DFT results

## tetragonal V2O(PO4)
r²SCAN+rVV10 results
maximum local magnetic moment: 1.90 μ_B
μ0M: 0.65 T
magnitude of the spin polarisation P at the Fermi energy: 100 %
E(lowest non-FM order) − E(FM): 4 meV per magnetic atom
experiment: V2O(PO4) (C2/c): ordered moment 1.4 μB (single crystal, for V, 4 K, single-crystal neutron diffraction); VP0.5O2.5 (alloy, C2/c): saturation moment per atom 0.0675 μB (2 K, magnetisation)

## Ag2ReICl5 in Imma
r²SCAN+rVV10 results
maximum local magnetic moment: 1.69 μ_B
μ0M: 0.00 T
E(lowest non-FM order) − E(FM): -4 meV per magnetic atom

## antiperovskite CoNi3N
DFT-r2SCAN results
maximum local magnetic moment: 2.07 μ_B
μ0M: 0.72 T
magnitude of the spin polarisation P at the Fermi energy: 69 %
E(lowest non-FM order) − E(FM): 104 meV per magnetic atom

## LiOsO2F2 in I41md
r²SCANh results
maximum local magnetic moment: 1.06 μ_B
μ0M: 0.00 T

## La4Fe2As3O4 in I4/mmm
DFT-r2SCAN results
maximum local magnetic moment: 2.90 μ_B
μ0M: 0.00 T
magnitude of the spin polarisation P at the Fermi energy: 0.0 %
E(lowest non-FM order) − E(FM): -327 meV per magnetic atom

## Y2Fe3Co in P63/mmc
DFT-PBE results
maximum local magnetic moment: 2.18 μ_B
μ0M: 0.77 T
magnitude of the spin polarisation P at the Fermi energy: 18 %
E(lowest non-FM order) − E(FM): 66 meV per magnetic atom

## NaCeSe2 in R-3m
DFT-PBE results
maximum local magnetic moment: 0.98 μ_B
μ0M: 0.10 T
E(lowest non-FM order) − E(FM): 0.0 meV per magnetic atom

## trivanadium pentoxide in Cmcm
DFT-r2SCAN results
maximum local magnetic moment: 1.33 μ_B
μ0M: 0.66 T
magnitude of the spin polarisation P at the Fermi energy: 100 %
E(lowest non-FM order) − E(FM): 22 meV per magnetic atom
experiment: V3O5 (P2/c): ordered moment 1.05 μB (for V, 1.5 K, neutron powder diffraction)